r2SCAN+rVV10 gives Al2Ge5O13 (space group C2/c) a shear modulus of 147 GPa and a Young's modulus of 371 GPa. r2SCAN predicts that Hf₂Zr₅InC₆Sb (space group P3m1) has a formation enthalpy of -0.90 eV atom⁻¹. r2SCAN gives chalcopyrite CuInS₂ an atomic volume of 21.2 A^3/atom. Experimentally, it has a volume of 21.04 Å³/atom (diffraction). r2SCAN gives MnSn (space group P6₃/mmc) an atomic volume of 20.8 A^3/atom. r2SCAN+rVV10 gives SO₂ (space group Aea2) a compression modulus of 12 GPa. r2SCAN gives InReO₄ (space group C2/c) a magnetic moment per atom of 0.00 μB per atom. PBEsol, with faces that a learned potential relaxed and DFT didn't predicts that 2H-CuAlO₂ (space group P6₃/mmc) has an energy of formation of a 5 nm nanocrystal based on surface slabs optimised with an ML potential instead of DFT of -1.983 eV atom⁻¹. r2SCAN predicts that CaMgMo₆Se₈ (space group P-1) has an atomic volume of 21.8 A^3/atom. r2SCAN+rVV10 predicts that Zr₁₅Ag₂Hg₂Sn (space group P4₂/m) has a formation enthalpy of -0.20 eV atom⁻¹. HSE06 predicts that Li3InSiSe5 (space group Pna21) has a calculated electronic band gap of 3.08 eV. r2SCAN gives MnFeSi2 (space group Fm-3m) a shear modulus of 135 GPa and a Young's modulus of 345 GPa. r2SCAN gives EuRhAsF(001) surface (space group P4/nmm) (remark: on the second side of (001), next to As and Eu) a r²SCAN barrier height ΔE‡ for dissociating adsorbed H₂ of 1.35 eV, a H₂ dissociation TS energy (r2SCAN) of 1.24 eV and a dissociative chemisorption energy of H₂ with fragments on neighbouring sites at the r²SCAN level of 1.15 eV. r2SCAN+rVV10 predicts that Rb₂VSe₃ (space group C2/m) has a formation enthalpy of -1.24 eV atom⁻¹. r2SCAN gives Ba₂SrMoO₆ (space group P2₁/c) a shear modulus of 37 GPa and a Young's modulus of 101 GPa. r2SCAN predicts that Nb₆PdAu(321) surface (space group Pm-3) has a γ_surf of 2.40 J/m^2. r2SCAN gives Ni₃GeSb (space group Pnma) a compression modulus of 153 GPa. r2SCAN+U+rVV10 predicts that Mn₃H₁₃P₇O₁₇ (space group P1) has a calculated minimum direct energy gap of 4.65 eV. r2SCAN+rVV10 gives the (101) surface of PdAs2 (space group Pnnm) an E_vac − EF of 5.16 eV. r2SCAN+U gives K2MgNiSi2O7 (space group P312) (remark: the magnetic order is undecided) a maximum local magnetic moment of 1.73 Bohr magnetons, a μ_0M_s of 0.16 T and an energy change from FM to the most stable non-FM ordering of 0.0 meV per magnetic atom. r2SCAN gives Sc₃ZnN (space group Pm-3m) a ρ of 4.21 g/cm^3, an energy relative to the most stable decomposition products of 11 meV/atom, a cohesive energy (E_coh) of 4.77 eV atom⁻¹ and a DOS(EF) of 0.23 per eV per atom. HSE06 gives CsCu₂NbSe₄ (space group Ama2) a magnetic moment per atom of 0.00 μB per atom. r2SCAN predicts that Rb₃Sc₈S₁₂ (space group C2/m) has a formation enthalpy of -2.09 eV atom⁻¹. the RPA on formation and cohesion (on r2SCAN's orbitals) predicts that Ti2BiO (space group Cmmm) (remark: from hcp Ti) has a RPA formation energy of -1.35 eV atom⁻¹. r2SCAN+rVV10 gives ordered SnSe₁.₅S₀.₅ (space group C2) a ρ of 4.70 g/cm^3, an energy relative to the most stable decomposition products of 78 meV/atom and a cohesive energy (E_coh) of 3.38 eV atom⁻¹.